DFT results

Crystal	Symmetry	Method	Result	experimental value
B3BiS6	P6_3/m, No. 176	HSE06+D3	calculated least direct gap 2.77 eV; density 3.15 g/cm³	-
Cr2MnO6	P4_2/mnm, No. 136	r²SCAN+rVV10	density 5.07 g/cm³; cohesive energy 5.29 eV/atom; states at Fermi level 0.127 per eV per atom	-
BrCrS	Pmmn, No. 59	r²SCAN+rVV10	volume 22 Å³ per atom	-
FeRh2Zn	P4/mmm, No. 123	r2SCAN	formation energy -0.4 eV per atom	-
Sc2NiAl2Si4	I4/mmm	r2SCAN	volume 16 Å³ per atom	-
CaSb2Zn2	P-3m1, No. 164	r²SCAN+rVV10	energy given off on taking up N2 0.23 eV per molecule	-
CuHfSn	P6_3/mmc, No. 194	r2SCAN	density 11.01 g/cm³; energy above competing phases 14 meV/atom; cohesive energy 4.78 eV/atom; states at Fermi level 0.34 per eV per atom	-
CoGaNa2O4	R-3m, No. 166	r²SCAN+U	density 5.09 g/cm³; energy above competing phases 14 meV/atom	-
GeLi2O3	C2/c, No. 15	LDA	volume 8 Å³ per atom	GeLi2O3 (Cmc21): volume 10.66 Å³/atom (diffraction)
B4TcZr	Cmmm, No. 65	r2SCAN	volume 10 Å³ per atom	-
Br6Cs2Se	Fm-3m, No. 225	HSE06	calculated least direct gap 2.76 eV	-
F2LiO2V	I4_1md, No. 109	r²SCAN+rVV10	energy above competing phases 29 meV/atom	-